Computed values

## L21 MnRu2Si, +3% (001) biaxial strain
PET-OMat-S (machine-learned potential) results
cell volume per atom: 13.3 Å^3/atom

## orthorhombic AlPO4 (aluminium phosphate) [Pnma]
rSCAN results
harmonic mean of the directional hole effective masses: 1.824 mₑ

## Mg3ZnO4 [Pm-3m], +1.5% shear strain between [001] and [110]
revPBE+U+D4 results
electron effective mass m*: 0.28 mₑ

## orthorhombic SrBiO2Cl [Cmcm]
PBEsol results
theoretical band-gap energy: 3.33 eV
expt.: band gap 3.5 eV (powder)

## monoclinic YGaAl2N4 [Cm]
PBEsol results
harmonic mean of the directional hole effective masses: 1.726 mₑ
isotropic shear modulus μ (Hill approximation): 57.02 GPa
isotropic Young's modulus in the Voigt–Reuss–Hill (VRH) scheme: 153.0 GPa
polycrystalline Poisson's ratio ν (Hill average): 0.341
polycrystalline longitudinal sound velocity: 7.262 km s⁻¹

## WTe2, sheet
PBEsol results
CBM depth below vacuum: 3.54 eV

## MgCdPbGeO6 [R3]
PBE results
remark: doubtful: it includes the strain energy of another functional's geometry
formation enthalpy: -1.44 eV/atom

## monoclinic Sc3InN4 [C2/m]
PBEsol results
lowest zone-centre optic mode frequency (negative when imaginary): 133.8 cm^-1
mean high-frequency relative permittivity: 9.693

## tetragonal Ga2AlP2As [I-4m2]
PBEsol results
C13: 58.50 GPa
C33: 122.5 GPa
C44: 60.21 GPa

## PbCdSeTe [P3m1]
WC results
harmonic mean of the directional hole effective masses: 0.371 mₑ

## monoclinic Nb2Se3 [P21/m], -0.5% (001) biaxial strain
PBE results
cell volume per atom: 20.4 Å^3/atom
expt.: unstrained Nb2Se3 (P21/m): volume 20.02 Å³/atom (diffraction)

## tetragonal ZrSi5N8 [I-4]
PET-MAD-S 1.6 (machine-learned potential) results
formation enthalpy: -1.16 eV/atom